r2SCAN+rVV10 gives Ni2 Sc2 Te5 (space group C2/m) a crystal density of 5.98 g/cm³, a signed distance to the hull of all other phases (positive above) of 141 meV per atom, an atomisation energy per atom of 4.17 eV/atom and an electronic DOS g(E$_F$) of 0.60 per eV per atom. r2SCAN+U gives Hf1 O5 Ti2 (space group P2$_1$/c) a crystal density of 6.63 g/cm³ and a signed distance to the hull of all other phases (positive above) of 26 meV per atom. r²SCAN predicts that Mg3 O5 Ta1 (space group P2/c) has a formation energy from the elements of -2.91 eV/atom. r²SCAN gives Ti2Ta4VCr11 (space group P3m1) a mean atomic volume of 13.6 Å^3/atom. r2SCAN+U gives Ba1 Fe1 O10 Si4 (space group P2$_1$2$_1$2) a modulus of rigidity of 33 GPa and an E-modulus of 83 GPa. r2SCAN+U gives Fe4 Mg3 Mn1 Mo4 O16 (space group Cm) a modulus of rigidity of 65 GPa and an E-modulus of 174 GPa. r²SCAN gives Co2VSi (space group P63/mmc) a modulus of rigidity of 103 GPa and an E-modulus of 267 GPa. r²SCAN predicts that Bi1 Cu2 Fe4 Li1 O12 (space group Immm) has a crystal density of 6.50 g/cm³, an atomisation energy per atom of 4.54 eV/atom and an electronic DOS g(E$_F$) of 0.167 per eV per atom. r²SCAN gives F4 Rh3 (space group R-3) a formation energy from the elements of -1.00 eV/atom. r²SCAN predicts that F6 Nb1 Y1 (space group C2/m) has a formation energy from the elements of -3.65 eV/atom. r2SCAN+U predicts that the (130) Mg1 O8 Si2 V3 surface (space group Cmcm) has a specific surface energy of 1.89 J m⁻². r2SCAN+rVV10 gives Cu2(OH)3Cl (space group P21/m) a mean atomic volume of 10.7 Å^3/atom. As measured, Cu2(OH)3Cl (P21/m) has a volume of 10.92 Å³/atom (diffraction). HSE predicts that Cs1 Na7 S20 (space group Pm) has a formation energy from the elements of -0.55 eV/atom. r²SCAN gives Fe1 Hf1 (space group Pm-3m) a modulus of rigidity of 85 GPa and an E-modulus of 216 GPa. r2SCAN+rVV10 predicts that Al2 S4 Ti1 (space group Fd-3m) has a crystal density of 2.89 g/cm³, a signed distance to the hull of all other phases (positive above) of 170 meV per atom, an atomisation energy per atom of 4.75 eV/atom and an electronic DOS g(E$_F$) of 0.11 per eV per atom. r²SCAN predicts that Au1 Cu2 Ni2 Pd3 (space group P4mm) has a mean atomic volume of 13.4 Å^3/atom. r2SCAN+rVV10 gives As1 Ba3 Bi1 (space group Cmcm) a mean atomic volume of 43.5 Å^3/atom. r2SCAN+rVV10 predicts that Bi1 S7 Ta2 (space group P2$_1$/m) has a crystal density of 6.27 g/cm³, a signed distance to the hull of all other phases (positive above) of 62 meV per atom, an atomisation energy per atom of 4.89 eV/atom and an electronic DOS g(E$_F$) of 0.15 per eV per atom. r²SCAN predicts that TiGeRuO6 (space group P21/c) has a magnetic moment per atom of 0.00 Bohr magnetons per atom. r2SCAN+rVV10 gives Cr1 In2 Te6 (space group P2/m) a mean atomic volume of 31.6 Å^3/atom. r2SCAN+rVV10 gives Li5 Na1 S3 (space group Imm2) a mean atomic volume of 16.6 Å^3/atom. r2SCAN+rVV10 gives Be1 Cu2 Hg1 O5 (space group P1) a mean atomic volume of 10.2 Å^3/atom. r²SCAN predicts that Al12 Mn1 (space group Im-3) has an energy lowering from the most stable collinear to a spiral spin structure of 0.0 meV per magnetic atom, a proportion of the spin-twist energy penalty cancelled by competing interactions of 15 %, a spin-spiral turn angle between the closest neighbors that turn, measured from collinear alignment of 0.00 deg and a turn angle per unit length of the magnetic spiral of 0 ° per nm. r²SCAN predicts that O35 Sr15 Tc4 Ti6 (space group Immm) has a magnetic moment per atom of 0.00 Bohr magnetons per atom. r²SCAN gives the (310) Ba1 O3 Re1 surface (space group Pm-3m) an IP of 3.39 eV. r2SCAN+U predicts that Ba3Ni2O5 (space group Cmce) has a crystal density of 5.87 g/cm³ and a signed distance to the hull of all other phases (positive above) of 102 meV per atom. r²SCAN predicts that Ca1 Mo1 O5 Sr1 (space group P2$_1$/c) has a crystal density of 4.49 g/cm³, a signed distance to the hull of all other phases (positive above) of 71 meV per atom and an atomisation energy per atom of 5.78 eV/atom. r2SCAN+rVV10 gives P1 Pt1 S4 Sb1 (space group P2$_1$/m) a calculated lowest direct bandgap of 0.98 eV. HSE06, intrinsic part, bands filled at 300 K gives CsCl-type iron monosilicide a HSE06 SHC of 14 ħ/e S/cm and a SHC for spin along the spin-current direction (HSE06) of 0 ħ/e S/cm. r²SCAN predicts that LuSc3O6 (space group R-3) has a formation energy from the elements of -3.78 eV/atom. r²SCAN gives vanadium monoxide (space group C2/m) (non-spin-polarized) a modulus of rigidity of 129 GPa and an E-modulus of 329 GPa. r2SCAN+rVV10 predicts that platinum carbide (space group R-3m) has a magnetic moment per atom of 0.00 Bohr magnetons per atom.